DFT results

SevenNet-l3i5 (machine-learned potential) gives rhombohedral ordered PbS₀.₆Se₀.₄ [R3̄m] ([0001] axis strained uniaxially by -3%) (remark: without LO-TO splitting) a highest Γ-point phonon frequency of 223 1/cm.

r²SCAN+D3(BJ)-ATM predicts that rhombohedral CdBa₂TeO₆ [R3̄] (+2.4% biaxial strain parallel to (0001)) (remark: without LO-TO splitting) has a highest Γ-point phonon frequency of 699 1/cm. Experimentally, unstrained CdBa2TeO6 (Fm-3m) has a highest zone-centre phonon of 745 cm⁻¹ (powder, Raman).

PBEsol predicts that rhombohedral ordered Mg₀.₂₅Hg₀.₇₅Se₀.₂₅Te₀.₇₅ [R3m] (lattice parameters set to MgCd₃SeTe₃ values) (remark: without LO-TO splitting) has a highest Γ-point phonon frequency of 237 1/cm.

r2SCAN gives rhombohedral Sn₄Au₂Pd [R3̄m] (remark: without LO-TO splitting) a highest Γ-point phonon frequency of 171 1/cm.

r2SCAN predicts that trigonal PdKCsC₂ [P3m1] (remark: without LO-TO splitting) has a highest Γ-point phonon frequency of 1862 1/cm.

PET-OMat-S (machine-learned potential) gives rhombohedral TaBaP₂ [R3̄m] (remark: without LO-TO splitting) a highest Γ-point phonon frequency of 340 1/cm.

r²SCAN+D3(BJ) predicts that trigonal TiPb₂S₃Se₃ [P3m1] (remark: without LO-TO splitting) has a highest Γ-point phonon frequency of 293 1/cm.

PBEsol gives Ti2AgAl3 [Cmmm] (remark: without LO-TO splitting) a highest Γ-point phonon frequency of 337 1/cm.

PBEsol predicts that K2Te [Fm-3m] (+3% uniaxial strain along [001]) (remark: without LO-TO splitting) has a highest Γ-point phonon frequency of 111 1/cm.

r²SCAN+D4 gives tetragonal Ga₂SiS [I4̄2d] (+2% [100] uniaxial strain, lateral dimensions fixed) (remark: without LO-TO splitting) a highest Γ-point phonon frequency of 408 1/cm.

PET-OMat-S (machine-learned potential) gives epsilon-Hf₃N₂ (remark: without LO-TO splitting) a highest Γ-point phonon frequency of 481 1/cm.

r2SCAN predicts that monoclinic Pb₅ZnSe₆ [C2/m] (lattice parameters set to CdPb₅Se₆ values) (remark: without LO-TO splitting) has a highest Γ-point phonon frequency of 156 1/cm.